1. Nb<sub>4</sub>W<sub>2</sub>CoPt (R-3m): HSE06 total magnetic moment per atom 0.1 μB per atom
2. MnZnCd<sub>2</sub>In<sub>3</sub> (C2/m): HSE06 total magnetic moment per atom 0.6 μB per atom
3. CeFe₂Mg₃ (P6/mmm), in the unit cell of CeFe₂Al₃: r2SCAN+SOC (remark: doubtful) total magnetic moment per atom 0.0 μB per atom
4. TaNbCo<sub>4</sub> (P-3m1), P-3m1 ordered phase, 62% dissimilar pairs: HSE12s total magnetic moment per atom 1.6 μB per atom
5. Cu<sub>3</sub>Fe<sub>2</sub>Co (Pm): r2SCAN total magnetic moment per atom 1.2 μB per atom
6. VHfS<sub>4</sub> (I-4): PBEsol total magnetic moment per atom 0.2 μB per atom
7. β-Mn2V2O7 (C2/m), -1.6% biaxial strain in the (001) plane: r2SCAN+SOC total magnetic moment per atom 0.9 μB per atom
8. TaRuCoGa (P-43m): HSE06 total magnetic moment per atom 0.2 μB per atom
9. Ti<sub>2</sub>WMoCo<sub>8</sub> (P3m1), sheared by +3.6% between the [0001] and [1-100] axes: optPBE-vdW total magnetic moment per atom 0.5 μB per atom
10. Ta<sub>5</sub>Mn<sub>4</sub>Co (P4/mmm): PBEsol+SOC total magnetic moment per atom 0.1 μB per atom
11. NpIr2Ge2 (I4/mmm): LDA total magnetic moment per atom 0.8 μB per atom
12. Sr<sub>2</sub>FeWO<sub>6</sub> (Fm-3m): LDA+U total magnetic moment per atom 0.4 μB per atom
13. Y<sub>2</sub>IrCo<sub>3</sub> (R-3m): r2SCAN+rVV10 total magnetic moment per atom 0.7 μB per atom
14. UAu2 (P6/mmm): PBEsol+SOC (remark: not the ground state) total magnetic moment per atom 0.7 μB per atom
15. CoPtCu2Al4 (P4mm): r2SCAN (remark: doubtful: it relaxed to a cell whose proportions differ from the given one's by over 8%) total magnetic moment per atom 0.1 μB per atom
16. Co<sub>2</sub>NiGa (P4/mmm): r2SCAN+SOC total magnetic moment per atom 0.8 μB per atom
17. PtCoAl (C2/m): PBEsol total magnetic moment per atom 0.3 μB per atom
18. orthorhombic TiAlO₃ (Pnma), +4.5% biaxial strain parallel to (001): PBEsol total magnetic moment per atom 0.2 μB per atom
19. VNiSb (P63/mmc): PBEsol total magnetic moment per atom 0.4 μB per atom
20. CsCuCoS<sub>2</sub> (I-4m2), uniaxial [001] strain of +1.5%: PBEsol total magnetic moment per atom 0.5 μB per atom
21. orthorhombic URh₂Si₂ (Fmmm), +2.25% biaxial strain parallel to (110): PBEsol total magnetic moment per atom 0.0 μB per atom
22. Mo<sub>2</sub>Ta<sub>2</sub>S<sub>3</sub>Te<sub>5</sub> (P3m1): PBEsol+SOC total magnetic moment per atom 0.0 μB per atom
23. RuNi<sub>2</sub>Pt<sub>2</sub>Pd (P4/mmm), -2% equibiaxial strain in (001): SCAN+rVV10 total magnetic moment per atom 0.4 μB per atom
24. Sc<sub>4</sub>CoCu<sub>3</sub> (P4/mmm): LDA (remark: doubtful) total magnetic moment per atom 0.0 μB per atom
25. Mn<sub>2</sub>SbN (P-6m2): HSEsol (remark: not the ground state) total magnetic moment per atom 2.3 μB per atom
26. CrNbO<sub>3</sub> (R-3): LDA total magnetic moment per atom 0.5 μB per atom
27. antifluorite K<sub>2</sub>OsBr<sub>6</sub>, under uniaxial strain of +2% in the [111] direction, other dimensions fixed: HSE06 total magnetic moment per atom 0.2 μB per atom
28. Na<sub>3</sub>PuO<sub>4</sub> (Fmmm): r2SCAN total magnetic moment per atom 0.4 μB per atom
29. Pu<sub>4</sub>As<sub>3</sub>P (Pm-3m), +1.5% equibiaxial strain in (001): MGGAC total magnetic moment per atom 2.5 μB per atom
30. Fe7Ni2 (P-3m1), +3.6% biaxial strain in the (0001) plane, other dimensions held: r2SCAN total magnetic moment per atom 2.4 μB per atom
31. VPt<sub>3</sub> (P6<sub>3</sub>/mmc): LDA total magnetic moment per atom 0.0 μB per atom; vs experimental value: VPt3 (Pm-3m): saturation moment per atom = 0.025 μB (4.2 K, high-field magnetization to 150 kOe)
32. SrVO3 (P21/m): BEEF-vdW total magnetic moment per atom 0.2 μB per atom